Calculated properties

Formula, Space group, System, Method, Remark, Result, experiment
tetragonal CHN, -, -, optB86b-vdW, -, calculated smallest direct gap 6.612 eV, -
C3HITe3, P21/c, at 4 GPa, HSEsol+SOC, -, calculated smallest direct gap 1.380 eV, -
GaAl4As4Sb, I-4m2, -, HSE, -, calculated smallest direct gap 1.620 eV, -
SrSnHf2O6, R3, -, DD-r²SCANH, -, calculated smallest direct gap 4.985 eV, -
PbCd2S3, P3m1, -, HSE, -, calculated smallest direct gap 2.454 eV, -
PbZn4S2Te3, Cm, at the lattice parameters of CdZn4S2Te3, HSE, -, calculated smallest direct gap 2.331 eV, -
In3GaTe4, -, 2D slab, r²SCAN, -, calculated smallest direct gap 1.700 eV, -
Ba2TiPbO6, P4/mmm, at the lattice parameters of Ba2TiRuO6, GGA-PBEsol, -, calculated smallest direct gap 1.652 eV, -
In3Se2S, P3m1, pressurized to 3 GPa, GLLB-SC, -, calculated smallest direct gap 1.266 eV, -
Ga7AlSe5S3, P3m1, pressurized to 2 GPa, DD-r²SCANH, -, calculated smallest direct gap 2.495 eV, -
AuRhGeS4, Imma, -, HSE, -, calculated smallest direct gap 1.442 eV, -
Hf3TiS2Se6, P3m1, -, SOGGA11, -, calculated smallest direct gap 0.241 eV, -
Ag2AlGaSe4, I-4, -, r²SCAN0, -, calculated smallest direct gap 2.780 eV; median energy of the optical transitions 7.142 eV, -
LuSbO4, I4_1/a, -, optB86b-vdW, -, calculated smallest direct gap 2.514 eV, -
PbSn2Te3, P-3m1, -, HSEsol, -, calculated smallest direct gap 0.364 eV, -
low cristobalite (SiO2), -, strained +4.5% in shear between [001] and [100], sX-LDA, doubtful: the cell may not be fully relaxed, calculated smallest direct gap 7.040 eV; hole mass (harmonic mean over directions) 2.023 m_e, "unstrained SiO2 (P42/mnm): optical gap = 8.75 eV (single crystal, 290 K, optical absorption threshold)"
NaBa2O6At, Fm-3m, under uniaxial strain of -2.4% in the [001] direction, DSH, -, calculated smallest direct gap 4.484 eV, -
Hf2TiSiO8, P2/m, pressurized to 9 GPa, HSE, -, calculated smallest direct gap 3.965 eV, -
CH3GeNO, Pnma, -, optB86b-vdW, -, calculated smallest direct gap 5.052 eV, -
CBr4, I-42m, pressurized to 1 GPa, HSE06+D3, -, calculated smallest direct gap 4.095 eV; hole mass (harmonic mean over directions) 1.407 m_e, -
post-aragonite CaCO3, Pmmn, at 2 GPa, AM05, -, calculated smallest direct gap 4.403 eV, -
CsHgNO3Cl2, P6_3/mmc, +0.5% equibiaxial strain in (10-10), HSE, -, "calculated smallest direct gap 4.637 eV; energy relative to the unstrained cell 0.030 meV/atom; mean in-plane stress, positive in tension 0.060 GPa", unstrained CsHgNO3Cl2 (P63/mmc): band gap = 3.1 eV
Sc4SiGeO10, I-4m2, strained +1.5% in shear between [110] and [001], RS-DDH, -, calculated smallest direct gap 5.441 eV, -
Mg3MoO6, C2/m, -, r²SCAN, -, calculated smallest direct gap 2.074 eV, -